Formula & Space group & System & Method & Remark & Result & experiment \\
\hline
Ba2WCuO6 & I4/mmm & - & LDA & doubtful: the run may have ended in a false, metastable or unconverged electronic or spin state & N(E) within ~0.2 eV of E_F 0.262 states/eV per atom; maximum local spin moment 0.000 μ_B & - \\
C6H11NO2 & Pna2_1 & - & rVV10 & - & average electron effective mass 1.91 m₀ & - \\
MnPt7 & I4/mmm & - & r²SCAN & doubtful: it includes the strain energy of another functional's geometry & ΔH_f -0.26 eV/atom & - \\
silver orthoarsenate (Ag3AsO4) & P-43n & -2% biaxial strain in the (001) plane & r²SCAN & - & average volume per atom 14.3 Å³ per atom & unstrained Ag3AsO4 (P-43n): volume 14.31 Å³/atom (diffraction) \\
A15 V3Sn & - & -0.5% biaxial strain in the (111) plane & HSE12s & - & N(E) within ~0.2 eV of E_F 0.792 states/eV per atom; energy relative to the unstrained structure -0.111 meV/atom; half-trace of the in-plane stress tensor (compression negative) 0.110 GPa & - \\
Mg3MoN3 & Cmcm & +1.6% biaxial strain in the (001) plane, other dimensions held & HSE & - & computed band gap 0.00 eV & - \\
C6H3Cl3 & C2/c & at 4 GPa & HSEsol & - & computed band gap 4.09 eV & - \\
AsSnPS6 & R3 & - & LAK & - & reciprocal of the direction-averaged inverse hole effective mass 0.521 m₀ & - \\
U3Si & I4/mcm & +3.6% biaxial strain in the (100) plane & PET-MAD-S 1.6 (machine-learned potential) & - & energy relative to the unstrained structure 35.56 meV/atom; half-trace of the in-plane stress tensor (compression negative) 7.768 GPa & - \\
CeNI & - & 2D sheet & PBEsol+U & - & average in-plane Young's modulus of the sheet 117.1 N/m & - \\
UCuAs2 & P4/nmm & - & MACE-MPA-0 (machine-learned potential) & - & average volume per atom 18.7 Å³ per atom & - \\
AuCl3 & P21/c & +1.5% biaxial strain in the (001) plane & evGW0@r2SCAN & - & computed band gap 3.57 eV & - \\
BiTl2FeO6 & P1 & spins 120° spiral & HISS & - & maximum local spin moment 4.075 μ_B; total energy with respect to the ferromagnetically initialised state -6.039 meV per Fe atom & - \\
Mg4Sn3GeAs8 & P1 & - & r²SCAN & - & average electron effective mass 0.10 m₀ & - \\
CoNi3Al4 & Pmmm & -1% biaxial strain in the (100) plane & MACE-MPA-0 (machine-learned potential) & - & average volume per atom 11.8 Å³ per atom & - \\
manganese mononitride (MnN) & I4/mmm & +2% biaxial strain in the (001) plane, other dimensions held & GGA-PBEsol & - & half-trace of the in-plane stress tensor (compression negative) 10.14 GPa & - \\
Pd4AuAgSn4 & Pm & - & r²SCAN & - & Θ_D (elastic) 198.4 K & - \\
DyPtSb & I-4m2 & - & rMS-RPBEl & - & magnetic moment per atom 0.00 μ_B/atom & - \\
TaMoRuCo5 & Pmm2 & - & SevenNet-0 (machine-learned potential) & - & lowest Γ-point phonon frequency excluding acoustic modes (imaginary reported as negative) 68.78 1/cm & - \\
C12H10P2Te2 & P1 & - & r2SCAN+D3(BJ) & - & average volume per atom 13.3 Å³ per atom & - \\
La4RhLi3 & Pmm2 & on the lattice of La4RhCu3 & GGA-PBEsol & - & N(E) within ~0.2 eV of E_F 0.992 states/eV per atom; Hill-averaged shear modulus G_H 5.73 GPa; VRH Young's modulus 16.37 GPa; polycrystalline Poisson's ratio ν (Hill average) 0.428; polycrystalline P-wave velocity 2.759 km/s; transverse sound velocity v_t of the polycrystalline aggregate 0.979 km/s & - \\
Pd8Ni3Pt & P1 & +1.6% uniaxial strain along [100], other dimensions held & HSE & - & N(E) within ~0.4 eV of E_F 0.394 states/eV per atom; spin polarization around the Fermi energy -35.52 %; maximum local spin moment 1.480 μ_B & - \\
MnNi7 & Im-3m & - & GGA-PBEsol & - & ΔH_f 0.07 eV/atom & - \\
LaIrPb2 & Cmcm & - & rev-vdW-DF2 & - & ΔH_f -0.13 eV/atom & - \\